Q: What does r²SCAN give for ordered SrHf0.5Zr0.5O3 (P21/c, monoclinic) ((001) plane strained biaxially by +1.6%)?
A: The atomic volume is 14.0 Å3/atom.

Q: What does AM05 give for HfNi2 (Fd-3m) (on the lattice of HfZn2)?
A: The computed bandgap energy is 0.00 eV.

Task: estimate the SevenNet-0 (machine-learned potential) result for Li2NbBiO6 (R3).
Answer: atomic volume 12.4 Å3/atom

Q: What does rev-vdW-DF2 give for Cd2Si2Sb3I3 (Cm) (remark: doubtful)?
A: The cell parameter a is 21.14 Å.

Q: What does HSE06@PBE give for GeCSe4 (Cc, monoclinic) (under +1.12% shear between [100] and [010])?
A: The computed bandgap energy is 2.00 eV.

Q: What does LDA give for AlGaZnO4 (R3m, rhombohedral) (under +2.25% shear between [11-20] and [1-100])?
A: The CBM effective mass is 0.28 mₑ.

Task: estimate the HSE06@PBE result for Al3Ga4As7 (Cm, monoclinic) ((100) plane strained biaxially by -1.2%).
Answer: computed bandgap energy 1.87 eV

Task: estimate the GGA-PBE result for MoSi3C4 (Cm, monoclinic) (-1% strain applied along the [001] axis).
Answer: cell parameter a 20.85 Å, cell parameter along the b axis 3.160 Å, c 5.469 Å, density 4.250 g/cm3, mean NN distance 1.908 Å and shortest C–neighbor distance in the first coordination shell 1.857 Å

Q: What does revPBE give for InAgPCl (P3m1, trigonal) (remark: without LO-TO splitting)?
A: The top zone-centre optical mode is 313 1/cm.

Task: estimate the PW91 result for Cd3BeS2Se2 (P3m1, trigonal) ((11-20) plane strained biaxially by -0.5%).
Answer: CBM effective mass 0.13 mₑ

Task: estimate the rSCAN result for InAlO3 (R3c) (+2.25% biaxial strain in the (0001) plane, other dimensions held).
Answer: computed lowest direct band-gap energy E_dir 2.806 eV

Task: estimate the GGA-PBEsol result for Pt2ZnAg (P4/mmm) (-3% biaxial strain in the (001) plane, other dimensions held).
Answer: wavenumber of the lowest-lying optical phonon at the Brillouin zone centre (negative if imaginary) 115.0 1/cm

Task: estimate the GGA-PBEsol result for Tl (Im-3m).
Answer: density 11.89 g/cm3, mean NN distance 3.335 Å, cell parameter a 3.851 Å and shortest Tl nearest-neighbor distance 3.335 Å
In the lab, it shows a density of 11.54 g/cm³ (β) and a = 3.882 Å (β, bcc (A2), phase stable above 231 C).

Q: What does HSE give for ScLiBa2O4 (P4/mmm, tetragonal) ((001) plane strained biaxially by -0.5%)?
A: The computed lowest direct band-gap energy E_dir is 3.204 eV.

Q: What does PET-MAD-S 1.6 (machine-learned potential) give for SnTe (Fm-3m, cubic) (keeping the GeTe lattice)?
A: The arithmetic mean of the Voigt and Reuss shear moduli is 28.81 GPa, the Hill Young's modulus EH is 79.05 GPa, the elastic stiffness constant C11 is 253.5 GPa, the elastic stiffness constant C12 is 27.57 GPa, the elastic stiffness constant C44 is 5.62 GPa and the polycrystalline Poisson's ratio ν (Hill average) is 0.372.

Task: estimate the LDA result for ordered MoS1.5Te0.5 (P-6m2, hexagonal) ((0001) plane strained biaxially by +2%).
Answer: energy relative to the unstrained structure 12.21 meV atom⁻¹ and average in-plane stress (tensile positive) 5.073 GPa

Task: estimate the PET-MAD-S 1.6 (machine-learned potential) result for clinopyroxene MgGeO3 (C2/c) (+2.4% uniaxial strain along [001]).
Answer: atomic volume 11.0 Å3/atom
Experiment gives unstrained MgGeO3 (C2/c) a volume of 10.88 Å³/atom (293 K, diffraction).

Q: What does LDA give for IrTe2 (P-3m1) (+3% biaxial strain in the (0001) plane, other dimensions held)?
A: The density of states N(E) averaged over approximately EF ± 0.2 eV is 0.642 states/eV per atom and the Fermi-surface average of vF is 5.213 10⁵ m/s.

Q: What does PET-OMat-S (machine-learned potential) give for ordered AlP0.5As0.5 (Cm, monoclinic) (remark: without LO-TO splitting)?
A: The top zone-centre optical mode is 424 1/cm.

Q: What does GGA-PBE give for NiRhCo2P2 (P-62m, hexagonal)?
A: The atomic volume is 11.7 Å3/atom.

Task: estimate the r²SCAN result for Pt2Pd3Ge2Sn3 (P3m1, trigonal) (under an applied pressure of 6 GPa).
Answer: density of states N(E) averaged over approximately EF ± 0.2 eV 0.434 states/eV per atom

Q: What does GGA-PBE give for AlGaO3 (R32, rhombohedral) (keeping the InAlO3 lattice)?
A: The elastic stiffness constant C33 is 254.3 GPa, the elastic stiffness constant C44 is 34.51 GPa, the polycrystalline Poisson's ratio ν (Hill average) is 0.286, the polycrystalline longitudinal sound velocity is 6.290 km s⁻¹, the polycrystalline transverse sound velocity is 3.446 km s⁻¹ and the θD^el is 515.9 K.

Q: What does PET-OMat-S (machine-learned potential) give for T′-La2CuO4 (I4/mmm)?
A: The atomic volume is 14.6 Å3/atom.
When La2CuO4 (Cmce) is measured, the volume is 13.63 Å³/atom (diffraction).

Q: What does GGA-PBE give for a sheet of ordered SnS0.5Te0.5 (in-plane strain: +4%, biaxial) (remark: without LO-TO splitting)?
A: The top zone-centre optical mode is 282 1/cm.

Q: What does GGA-PBEsol give for ordered Ge0.1875Si0.8125 (Cm, monoclinic)?
A: The computed lowest direct band-gap energy E_dir is 0.759 eV.

Task: estimate the LDA result for SnTiSe4 (P2/m, monoclinic).
Answer: E_form -0.68 eV/atom

Q: What does PW91 give for MoTaS2Se2 (P3m1, trigonal) ((0001) plane strained biaxially by -1.5%)?
A: The density of states N(E) averaged over approximately EF ± 0.2 eV is 0.430 states/eV per atom.

Q: What does HSE give for ordered KCl0.8I0.2 (R-3m, rhombohedral) (under an applied pressure of 1 GPa)?
A: The computed lowest direct band-gap energy E_dir is 4.834 eV.

Q: What does vdW-DF-cx give for a sheet of ordered W0.5Mo0.5S2 (-2% in-plane uniaxial strain perpendicular to the shortest lattice vector)?
A: The electron affinity (EA) is 4.16 eV.

Task: estimate the r²SCAN result for La2SSe2 (P-6m2) (-0.5% biaxial strain in the (10-10) plane).
Answer: atomic volume 34.8 Å3/atom

Task: estimate the rev-vdW-DF2 result for WC (P63mc, hexagonal).
Answer: elastic stiffness constant C13 223.8 GPa, elastic stiffness constant C33 583.1 GPa, elastic stiffness constant C44 36.65 GPa, polycrystalline Poisson's ratio ν (Hill average) 0.390, polycrystalline longitudinal sound velocity 5.254 km s⁻¹ and polycrystalline transverse sound velocity 2.233 km s⁻¹
Measurements on WC (P-6m2) find a Poisson's ratio of 0.22 (298 K), a longitudinal speed of sound of 6900 m/s and a transverse speed of sound of 4.18 km/s (ultrasonic).

Task: estimate the SevenNet-l3i5 (machine-learned potential) result for glaserite-type K1.5Na0.5CrO4 (uniaxial ε_[0001] = -3%, ε⊥ = 0).
Answer: energy relative to the unstrained structure 3.351 meV atom⁻¹ and longitudinal stress in uniaxial tension (+) or compression (−) -2.262 GPa